Compound  Space group  Case  observed  Theory  Remark  Result
Li$_2$Pt$_2$La$_4$In$_7$Mg  P1  -1.5% isotropic strain within the (001) plane  -  PET-OMAD-S (machine-learned potential)  -  volume per atom 22.9 Å^3/atom
Al$_6$Co$_5$  Immm  -0.8% axial strain in the [100] direction  -  DFT-r2SCAN  -  length of lattice vector a 3.970 Å; b-axis lattice constant 5.576 Å; lattice constant c 11.99 Å; density 5.710 g/cm^3; average nearest-neighbor distance 2.421 Å; minimum first-shell distance around Al 2.407 Å
CrOCl  -  atomically thin sheet, uniaxially strained in-plane by -1%, normal to a shortest lattice vector  -  PBEsol+U  -  largest local magnetic moment (spin contribution) 3.055 μ_B; elastic strain energy 1.322 meV/atom; σ$_{2D}$ (uniaxial, tensile positive) -1.900 N/m
RhCdH$_6$  R$\bar{3}$  -  -  SevenNet-0 (machine-learned potential)  doubtful: it relaxed to a cell whose proportions differ from the given one's by over 8%  elastic modulus C$_{11}$ 102.7 GPa; elastic modulus C$_{12}$ 64.88 GPa; elastic modulus C$_{13}$ 56.15 GPa; elastic modulus C$_{33}$ 128.2 GPa; elastic modulus C$_{44}$ 9.24 GPa
Zn$_2$CdMgTe$_4$  I$\bar{4}$m2  -  -  MACE-MPA-0 (machine-learned potential)  -  frequency of the lowest Γ-point optical mode (negative values denote imaginary frequencies) -54.38 cm⁻¹
C$_4$H$_9$AsO$_4$S  Pc  -  -  rVV10  -  volume per atom 11.2 Å^3/atom
C22H18N4O6S2  P21/c  +0.5% uniaxial strain along [100]  unstrained C22H18N4O6S2 (P21/c): volume 9.99 Å³/atom (123 K, diffraction)  MACE-MPA-0+D3(BJ) (machine-learned potential)  -  volume per atom 10.6 Å^3/atom
C$_6$H$_5$NO$_3$  P2$_1$/m  at 1 GPa  -  DFT (LDA)  -  orientationally averaged effective hole mass (harmonic average) 2.428 m₀